At the r2SCAN+U level, AcNpO4 in R-3m shows an average volume per atom of 14.7 A^3/atom.

At the r²SCAN level, MgZn4InAlO8 in P21/c shows an average volume per atom of 11.5 A^3/atom.

According to r2SCAN+rVV10, Zr3SeS5 in Pmn21 has an average volume per atom of 23.3 A^3/atom.

According to r2SCAN+rVV10, CsAg4InSnAs4Se12 in I-4 has an average volume per atom of 28.1 A^3/atom.

According to r²SCAN, Ca3FeN3 in P63/m has an average volume per atom of 15.8 A^3/atom.

At the r²SCAN level, MgAl3GeN5 in P21 shows an average volume per atom of 10.9 A^3/atom.

According to r²SCAN, ordered Ga0.5Al0.5Cl2 in Pnna has an average volume per atom of 27.7 A^3/atom.

According to r2SCAN+rVV10, LiSeH in P-3m1 has an average volume per atom of 19.7 A^3/atom.

At the HSEsol level, Tl2BaHfTe4 in I-42m shows an average volume per atom of 35.4 A^3/atom.

At the HSE06 level, ThZrGe2NbN7 in Cmm2 shows an average volume per atom of 13.7 A^3/atom.

According to r²SCAN, NaW3O8 in Amm2 has an average volume per atom of 12.2 A^3/atom.

According to r2SCAN+rVV10, Tl2W3Te7I6 in P31m has an average volume per atom of 39.1 A^3/atom.

At the PBEsol level, Os4AlSi3 in P4/mmm shows an average volume per atom of 12.8 A^3/atom.

According to r²SCAN, CaMg5Ta2O2N6 in Pc has an average volume per atom of 10.6 A^3/atom.

According to r2SCAN+rVV10, Zr3Te4 in R3m has an average volume per atom of 27.0 A^3/atom.

At the HSEsol level, LiCuGe2Te3 in Cm shows an average volume per atom of 23.6 A^3/atom.

At the r²SCAN level, K12MoO6 in R-3 shows an average volume per atom of 36.2 A^3/atom.

At the r²SCAN level, SrLu2NiO5 in Pnma shows an average volume per atom of 12.6 A^3/atom.

According to r²SCAN, NiTaN2 in C2/m has an average volume per atom of 12.2 A^3/atom.

According to r²SCAN, TlInGaPb3 in Pmmn has an average volume per atom of 28.5 A^3/atom.

At the r²SCAN level, K2WMo2ReO12 in P4/mmm shows an average volume per atom of 12.8 A^3/atom.

At the r2SCANh level, MnV2O6 in P42/mnm shows an average volume per atom of 9.5 A^3/atom. Measurements on MnV2O6 (C2/m) find a volume of 11.39 Å³/atom (diffraction).

According to r2SCAN+rVV10, BaAg2SnTe4 in I-42m has an average volume per atom of 33.4 A^3/atom.

According to PBEsol, VTc2Si in P4/mmm has an average volume per atom of 13.0 A^3/atom.